PET-OMat-S (machine-learned potential) predicts that orthorhombic B$_5$NAs$_4$ in Imm2 has a softest optical mode frequency at q = 0 (negative if unstable) of -334.6 1/cm.
PBEsol gives ζ′-SnAu$_5$ (uniaxial [0001] strain of +1.5%) a mean atomic volume of 18 A^3/atom. In the lab, unstrained SnAu5 (R32) shows a volume of 17.88 Å³/atom (diffraction).
SevenNet-l3i5 (machine-learned potential) predicts that tetragonal Rb$_3$O$_4$F in I4/mmm has a bulk elastic modulus of 19 GPa.
PBEsol predicts that monoclinic In$_2$K$_3$I$_5$ in C2/m has a mean atomic volume of 42 A^3/atom.
EAM (force field) predicts that orthorhombic PdTa$_3$ in Cmmm (remark: doubtful: it relaxed to a cell whose proportions differ from the given one's by over 8%) has a softest optical mode frequency at q = 0 (negative if unstable) of 41.37 1/cm.
LDA gives tetragonal InK$_3$Br$_4$ in I4/mmm (biaxial ε$_∥$ = +3.6%, (001) plane) a theoretical band gap of 2.5 eV.
r2SCAN gives tetragonal GaRb$_2$F$_5$ in P4/mmm (lattice parameters set to K$_2$GaF$_5$ values) a static relative permittivity of 5.
PET-MAD-S 1.6 (machine-learned potential) predicts that trigonal Be$_4$Hg$_2$S$_3$Se$_3$ in P3m1 has a mean atomic volume of 19 A^3/atom.